Volume, by material and method

Mn2Ga5 (P4/mbm): calculated: r²SCAN 14.85 Å³/atom; PBEsol 14.16 Å³/atom; PET-OMat-S (machine-learned potential) 14.9 Å³/atom | experiment: 15.19 Å³/atom (293 K, diffraction)
Ce5Ir4 (Pnma): calculated: r²SCAN 23.05 Å³/atom | experiment: 23.27 Å³/atom (diffraction)
Cs2Ag2Ni(SCN)6·2H2O (P21/c): calculated: r²SCAN+rVV10 17.46 Å³/atom | experiment: 18.75 Å³/atom (293 K, diffraction)
cubic K2TeBr6 (Fm-3m): calculated: r²SCAN 34.6 Å³/atom; HSE06 35.7 Å³/atom; PBE 36.54 Å³/atom | experiment: 34.47 Å³/atom (diffraction)